Task: estimate the MS0 result for B2 RuHf in Pm-3m.
Answer: volume per atom 16.6 Å³/atom
As measured, RuHf (Pm-3m) has a volume of 16.90 Å³/atom (diffraction).

Q: What does hybrid DFT (HSE06) give for In2AuAg in Fm-3m (on the lattice of Mg2AuAg)?
A: The computed bandgap is 0.00 eV.

Task: estimate the DFT (r2SCAN) result for magnesium orthovanadate in Cmce ((001) biaxial strain, ε_∥ = +1%, ε_⊥ = 0).
Answer: mean nearest-neighbour distance 1.793 Å, minimum first-shell distance around V 1.696 Å and distance from V to its farthest first-shell neighbor 1.797 Å

Task: estimate the DFT (r2SCAN) result for BiKO6Ti2 in P4mm (remark: doubtful).
Answer: lattice constant c 4.233 Å

Q: What does HISS give for HfS3SeTi in Cm?
A: The computed min. direct gap is 1.288 eV.

Q: What does DFT (PBEsol) give for zinc metagermanate in R-3c?
A: The volume per atom is 11.0 Å³/atom.

Task: estimate the DFT (PBEsol) result for rhombohedral CuLaO3.
Answer: wavenumber of the lowest-lying optical phonon at the Brillouin zone centre (negative if imaginary) 52.06 cm^-1

Q: What does DFT (r2SCAN) give for Cd3Te5Zn2 in R3m (under uniaxial strain of +1.5% in the [11-20] direction)?
A: The computed bandgap is 1.16 eV.
As measured, Zn0.40Cd0.60Te (alloy, F-43m) has a band gap of 1.84 eV (film, 4.5 K, exciton photoluminescence plus binding energy).